DFT results

tetragonal TaSTe (I-4m2, tetragonal) | LAK (remark: doubtful) | average DOS within approximately ±0.4 eV of the Fermi level 0.632 states/eV per atom
carobbiite (potassium fluoride), (001)-oriented surface, 5.3 Å thick layer | LDA (remark: doubtful: it includes the strain energy of another functional's geometry) | E_surf 0.3 J/m2
Cu (Fm-3m) | EAM (force field) | cell volume per atom 12 Å^3/atom; vs experiment: volume 11.50 Å³/atom (diffraction)
CdZnS2 (R3m), (11-20) surface, 4.0 Å film | GLLB-SC | calculated direct gap E_g,dir 4.220 eV
trigonal YAl2N3 (P-3m1, trigonal) | PBEsol | cell volume per atom 10 Å^3/atom
HfPtSe2Te2, ultrathin sheet | r²SCAN | average DOS within approximately ±0.4 eV of the Fermi level 0.172 states/eV per atom
Sr2NbTiO6 (P4/mmm) | MS2 | average DOS within approximately ±0.4 eV of the Fermi level 0.194 states/eV per atom
tetragonal PdAu3 (I4/mmm, tetragonal), neutral V_{Pd}, supercell size: 32 atoms, chemical potential limit: Au-rich | r²SCAN (remark: doubtful: it includes the strain energy of another functional's geometry) | defect formation enthalpy ΔH_f 0.3 eV
tetragonal Re2Al (I4/mmm, tetragonal), neutral V_{Re}, supercell size: 27 atoms | PBEsol | mean outward NN displacement Δr around the defect -0.028 Å | largest displacement magnitude among host-lattice atoms 0.087 Å
(100)-oriented polar orthorhombic hafnia surface (Pca2_1, orthorhombic), 10.4 Å thick layer | HSE06@PBE | ionization potential (IP) 8.4 eV
(0001)-oriented hcp silver surface, 14.4 Å thick layer | PBEsol (remark: doubtful: it includes the strain energy of another functional's geometry) | E_surf 1.0 J/m2; vs experiment: Ag (Fm-3m): mean surface energy 1.14 J/m²
rhombohedral ordered Na0.5Li0.5TaO3 (R3, rhombohedral), Pb_{Na}, 1 in every 4 substituted | PBE (remark: doubtful) | substitution energy 3.4 eV
orthorhombic germanium monosulfide | rev-vdW-DF2 | m_e* 0.26 m_e
Ta2CAl (R-3m) | PBEsol | formation enthalpy -0.5 eV/atom
orthorhombic Li3MnO2F2 (Cmmm, orthorhombic), Pt_{Mn}, 1 in every 4 substituted | PBEsol | net spin magnetic moment per cell 3.001 μ_B | highest spin moment of any atom 3.479 μ_B
PbSb2O6-type calcium metaantimonate (P-31m, trigonal) | HSE06@PBE | calculated direct gap E_g,dir 4.855 eV
triclinic ordered Sn0.5Si0.25Ge0.25O2 (P1, triclinic) | PBE | mixing energy relative to SnSiO4 and SnGeO4 in the C2 structure 3.761 meV/atom
cubic iron (Fe) (Fm-3m, cubic), (001)-oriented surface, 3.4 Å thick layer | MEAM (force field) | E_surf 2.3 J/m2; vs experiment: Fe (phase not stated): mean surface energy 1.95 J/m² (crystal-vapor)
α-MoO3 (Pnma), sheet, 2 layers | optB88-vdW | calculated direct gap E_g,dir 2.605 eV; vs experiment: MoO3 (orthorhombic alpha-MoO3, Pnma): smallest direct gap 3.2 eV (nanostructure, diffuse reflectance spectroscopy)
monoclinic HfMoNi2Si8 (P2/m, monoclinic) | r²SCAN (remark: doubtful: it includes the strain energy of another functional's geometry) | mixing energy relative to HfNiSi4 and MoNiSi4 in the R-3m structure 17.73 meV/atom
NiZnSe2 (R-3m), (11-20) surface, 7.2 Å film | r²SCAN | E_surf 0.6 J/m2
rhombohedral GeSb2S4 (R3m, rhombohedral) | r2SCAN+rVV10 | calculated largest eigenvalue gap in the neighborhood of the Fermi level 0.210 eV | calculated occupied-unoccupied gap 0.210 eV
(100)-oriented orthorhombic ordered FeSe0.5Te0.5 surface (Pmmn, orthorhombic), 3.9 Å thick layer | PBEsol | spin polarization near the Fermi level -30.39 % | highest spin moment of any atom 1.208 μ_B
Ga4As3P (P-43m), neutral As vacancy, 32-atom cell | PBE | mean outward NN displacement Δr around the defect -0.231 Å | largest displacement magnitude among host-lattice atoms 0.246 Å